| compound | symmetry | functional | remark | E_form [eV per atom] | lab value |
|---|---|---|---|---|---|
| monoclinic Y₆PSe₃S₂ | C2/m, no. 12 | r2SCAN meta-GGA | - | -2.2 | - |
| orthorhombic AlAu₆Ag₂ | Immm, no. 71 | DFT (PBEsol) | - | -0.1 | - |
| trigonal Ag₃MgCa₂ | P3̄m1, no. 164 | vdW-DF2 | doubtful: it includes the strain energy of another functional's geometry | -0.4 | - |
| tetragonal SnRhSr | P4/nmm, no. 129 | r²SCAN+SOC | doubtful: it includes the strain energy of another functional's geometry | -0.7 | - |
| Mn2GeBr6 | C2/m | HSE06 hybrid DFT | doubtful: it includes the strain energy of another functional's geometry | -1.1 | - |
| A15 Nb₃Te | - | RPA@r²SCAN | - | -0.3 | - |
| LiCu2Ag2Zn4 | Immm | DFT-LDA | doubtful: it includes the strain energy of another functional's geometry | -0.1 | - |
| monoclinic tungstic oxide | P2₁/c, no. 14 | DFT-LDA | doubtful: it includes the strain energy of another functional's geometry | -2.5 | formation enthalpy -842.7 kJ/mol (monoclinic, 298 K) |
| tetragonal Ru₂LaSi₂N | I4/mmm, no. 139 | SCAN+rVV10 | - | -1.1 | - |
| tetragonal TaZrSi | P4/nmm, no. 129 | vdW-DF3-opt2 | doubtful: it includes the strain energy of another functional's geometry | -0.7 | - |
| tetragonal Ni₃PdCo₃ | I4mm, no. 107 | r2SCAN meta-GGA | - | 0.0 | - |
| orthorhombic Al₄NiPtAgIr | Amm2, no. 38 | HSE06 hybrid DFT | doubtful: it includes the strain energy of another functional's geometry | -0.7 | - |
| trigonal TiWC₂ | P31m, no. 157 | HSE06 hybrid DFT | doubtful: it includes the strain energy of another functional's geometry | 0.0 | - |
| monoclinic nickel(II) tungstate | - | SCAN+rVV10 | not the ground state; doubtful: it includes the strain energy of another functional's geometry | -2.1 | formation enthalpy -270.9 kcal/mol (298 K) |
| Y2CoAl | P4/mmm | WC | doubtful: it includes the strain energy of another functional's geometry | -0.3 | - |
| orthorhombic rubidium difluoroiodate | Pca2₁, no. 29 | DFT (PBEsol) | - | -1.6 | formation enthalpy -875.3 kJ/mol (298 K, solution calorimetry) |